First-principles data

formula	symmetry	case	theory	remark	result	experiment
Zr2Se	P63/mmc, No. 194	(11-20) biaxial strain, ε = +0.5%	GFN1-xTB (tight binding)	doubtful: it relaxed to a cell whose proportions differ from the given one's by over 8%	D(E) averaged from about 0.2 eV below to about 0.2 eV above E_F 4.099 states/eV per atom; strain energy per atom 0.995 meV/atom; mean in-plane stress σ_∥ (positive = tensile) 0.408 GPa	-
La2GeMoO8	I-4, No. 82	(001) biaxial strain, ε = +0.8%	DFT (r2SCAN)	-	out-of-plane strain ε_⊥ for the (001) orientation -0.773 %	-
L12 titanium trialuminide	Pm-3m, No. 221	(001) biaxial strain, ε = +1%	EAM (force field)	-	frequency of the lowest Γ-point optical mode (negative values denote imaginary frequencies) 218.6 cm^-1	-
K2BeO2	I4/mmm, No. 139	-	BEEF-vdW	doubtful	hole effective mass (harmonic mean over directions) 3.109 mₑ	-
BeHgS2	P-4m2, No. 115	-	DFT (PBEsol)	doubtful	average electronic part of the relative permittivity 7.743; polarization-averaged long-wavelength refractive index 2.783	-
MoSi3C4	Cm, No. 8	-	optB88-vdW	-	D(E) averaged from about 0.2 eV below to about 0.2 eV above E_F 0.305 states/eV per atom	-
Ca6Mg3AgAu2	Cmmm, No. 65	-	MS0	-	average volume per atom 27.7 Å3/atom	-
Zn2SnSe4	P-42m	-	DFT (r2SCAN)	-	E_f -0.64 eV per atom	-
PdSnF6	R-3m, No. 166	-	DFT (PBEsol)	-	average volume per atom 13.0 Å3/atom	-
chalcopyrite silver indium diselenide	I-42d, No. 122	-	DFT (r2SCAN)	-	frequency of the lowest Γ-point optical mode (negative values denote imaginary frequencies) 24.24 cm^-1; lattice thermal conductivity (κ_xx + κ_yy + κ_zz)/3 at 300 K 0.986 W m⁻¹ K⁻¹; κ_L perpendicular to c at 300 K 0.998 W m⁻¹ K⁻¹; lattice thermal conductivity κ_L along c at 300 K 0.960 W m⁻¹ K⁻¹; average lattice thermal conductivity of the isotopically pure crystal at 300 K 0.989 W m⁻¹ K⁻¹	thermal conductivity = 3 W/(m K) (chalcopyrite, 300 K), thermal conductivity = 3 W/(m K) (298 K)
LuGa4AlP6	P3m1, No. 156	-	DFT (PBEsol)	without LO-TO splitting	highest phonon wavenumber at q = 0 (without LO–TO splitting) 446 cm^-1	-
L12 YTl3	-	-	optB88-vdW	-	average volume per atom 27.3 Å3/atom	volume = 25.63 Å³/atom (diffraction)
Al4RhNi	I4/mmm, No. 139	lattice parameters set to Mg4RhNi values	hybrid DFT (HSE06)	-	theoretical E_gap 0.00 eV	-
NiCoO2	R-3m, No. 166	(0001) biaxial strain, ε = +1.2%	hybrid DFT (HSE06)	-	average volume per atom 9.6 Å3/atom	-
Li3TaS4	P-43m, No. 215	-	DFT (PBEsol)	-	second-order elastic constant C44 3.44 GPa; ν_VRH 0.261; polycrystalline P-wave velocity 2.842 km/s; speed of sound (shear waves, polycrystal) 1.617 km/s; Debye temperature (elastic) 177.8 K	-
Bi2Se2IBr	Pm	+0.8% uniaxial strain along [001]	MACE-MPA-0+D3(BJ) (machine-learned potential)	-	average volume per atom 33.1 Å3/atom	-